{"compound": "TiWO5", "space_group": "Pm", "system": "at 5 GPa", "method": "GGA-PBEsol", "hole mass (harmonic mean over directions) [m_e]": 1.859}
{"compound": "VWC2", "space_group": "#187", "method": "PET-OMAD-S (machine-learned potential)", "volume [Å³/atom]": 11}
{"compound": "nitratine (NaNO3)", "space_group": "R-3c", "system": "at 6 GPa", "method": "LDA", "lowest optical phonon at the zone centre (negative if imaginary) [cm⁻¹]": -51.00}
{"compound": "ZrNb3O8", "space_group": "#65", "method": "LDA", "density [g/cm³]": 5.878, "mean distance to the nearest neighbour [Å]": 2.017, "lattice constant a [Å]": 6.814, "lattice constant b [Å]": 6.868, "lattice constant c [Å]": 6.012, "mean distance from the Nb site to its 6 nearest neighbours [Å]": 2.024}
{"compound": "Ti2Ru4PtAl3", "space_group": "R3m", "system": "+3% uniaxial strain along [0001]", "method": "r²SCAN", "mean transverse strain [%]": -0.802}
{"compound": "SnSi3O8", "space_group": "P3", "method": "LDA", "formation energy [eV/atom]": -2.7}
{"compound": "LuTiAl2O6", "space_group": "#123", "system": "in the LuYAl2O6 lattice", "method": "GGA-PBEsol", "mean distance to the nearest neighbour [Å]": 1.977, "mean distance from the Ti site to its 12 nearest neighbours [Å]": 2.581}
{"compound": "hafnium dioxide", "space_group": "#137", "system": "8 GPa", "method": "HSE", "computed smallest direct gap [eV]": 6.347, "expt.": "HfO2 (monoclinic, P21/c) at ambient pressure: smallest direct gap = 5.61 eV (powder, 300 K, diffuse reflectance)"}
{"compound": "CsInI2", "space_group": "#164", "method": "GW (G0W0@PBE)", "computed smallest direct gap [eV]": 3.889}
{"compound": "Ru3Co2Al5", "space_group": "#10", "system": "[100] axis strained uniaxially by +0.5%", "method": "SevenNet-0 (machine-learned potential)", "energy relative to the unstrained cell [meV/atom]": 0.163, "uniaxial stress, positive in tension [GPa]": 0.796}
{"compound": "Ba3Ca", "space_group": "#225", "method": "GGA-PBE", "computed band gap [eV]": 0.0}
{"compound": "CaTi2S4", "space_group": "C2/m", "method": "GFN1-xTB (tight binding)", "remark": "doubtful: it relaxed to a cell whose proportions differ from the given one's by over 8%", "volume [Å³/atom]": 16}
{"compound": "GaB2N2P", "space_group": "#156", "method": "r²SCAN", "density [g/cm³]": 4.256, "mean distance to the nearest neighbour [Å]": 1.653, "lattice constant a [Å]": 3.018, "lattice constant c [Å]": 7.437, "mean distance from the Ga site to its 3 nearest neighbours [Å]": 1.905}
{"compound": "thiospinel nickel cobalt sulfide", "system": "[001] axis strained uniaxially by +1.5%", "method": "GGA-PBE", "density of states within about 0.4 eV of the Fermi level [states/eV per atom]": 0.543}
{"compound": "NbW3AlN5", "space_group": "#156", "method": "GGA-PBE", "volume [Å³/atom]": 10}
{"compound": "BaZn2B2", "space_group": "#139", "method": "GGA-PBEsol", "remark": "doubtful: it includes the strain energy of another functional's geometry", "formation energy [eV/atom]": 0.4}
{"compound": "WMoTe4", "system": "2D sheet", "method": "HSEsol", "remark": "doubtful: this k-mesh is coarse for a metal", "work function [eV]": 4.7}
{"compound": "NbGa2", "space_group": "#191", "method": "optB86b-vdW", "formation energy [eV/atom]": -0.1}
{"compound": "BaSb2Te4", "system": "2D sheet, in the PbSb2Te4 lattice", "method": "GGA-PBEsol", "ionization potential [eV]": 5.2}
{"compound": "SnSi2O6", "space_group": "#21", "method": "r²SCAN", "computed smallest direct gap [eV]": 3.935}
{"compound": "PtNi5", "space_group": "#47", "system": "[001] axis strained uniaxially by -3%", "method": "GGA-PBE", "density of states within about 0.2 eV of the Fermi level [states/eV per atom]": 1.605, "spin polarisation near the Fermi level [%]": -74.79, "largest spin moment on one atom [μB]": 0.690, "energy relative to the unstrained cell [meV/atom]": 8.672, "uniaxial stress, positive in tension [GPa]": -8.232}
{"compound": "NaInFe4O8", "space_group": "#216", "method": "LDA", "remark": "not the ground state; doubtful", "largest spin moment on one atom [μB]": 3.356}
{"compound": "HfVSe4", "space_group": "#7", "system": "-0.75% biaxial strain parallel to (001)", "method": "LDA", "magnetic moment [μB/atom]": 0.2}
{"compound": "Ni6GeSi", "space_group": "#123", "method": "PW91", "remark": "doubtful", "density of states within about 0.2 eV of the Fermi level [states/eV per atom]": 0.481}
{"compound": "SnSi6C7", "space_group": "#160", "method": "GGA-PBEsol", "lattice constant a [Å]": 3.149, "lattice constant c [Å]": 54.29, "density [g/cm³]": 3.968, "mean distance to the nearest neighbour [Å]": 1.895}
{"compound": "Nb3MoS8", "space_group": "Cm", "system": "-2.4% biaxial strain in the (100) plane", "method": "PBE+D3(BJ)", "density of states within about 0.4 eV of the Fermi level [states/eV per atom]": 0.502, "energy relative to the unstrained cell [meV/atom]": 17.76, "mean in-plane stress, positive in tension [GPa]": -6.510}
{"compound": "Sn4S5Se3", "space_group": "P3m1", "method": "PET-OMat-S+D3(BJ) (machine-learned potential)", "lowest optical phonon at the zone centre (negative if imaginary) [cm⁻¹]": 16.15}
{"compound": "Fe9Pt2Co", "space_group": "P4/mmm", "method": "EAM (force field)", "elastic constant C44 [GPa]": 128.8, "Poisson's ratio (Hill average)": 0.324, "longitudinal speed of sound in a polycrystal [km/s]": 5.427, "transverse speed of sound in a polycrystal [km/s]": 2.771, "elastic Debye temperature [K]": 409.1}
{"compound": "Sc2PbSnO6", "space_group": "#146", "method": "GGA-PBEsol", "lattice constant a [Å]": 5.535, "lattice constant c [Å]": 14.67, "density [g/cm³]": 6.550, "mean distance to the nearest neighbour [Å]": 2.098, "shortest distance from Sc to its first shell of neighbours [Å]": 2.035, "longest distance from Sc to its first shell of neighbours [Å]": 2.230}
{"compound": "GaInAsSb", "space_group": "#160", "method": "GGA-PBE", "elastic constant C44 [GPa]": 23.33, "Poisson's ratio (Hill average)": 0.262, "Vickers hardness (empirical estimate) [GPa]": 3.988, "longitudinal speed of sound in a polycrystal [km/s]": 3.926, "transverse speed of sound in a polycrystal [km/s]": 2.231, "elastic Debye temperature [K]": 238.1}
{"compound": "YAlN2", "space_group": "P4/mmm", "method": "LDA", "remark": "doubtful", "electron effective mass [m_e]": 0.27}
{"compound": "Hf2CrCN2", "space_group": "#139", "method": "GGA-PBEsol", "remark": "not the ground state", "magnetic moment [μB/atom]": 0.4}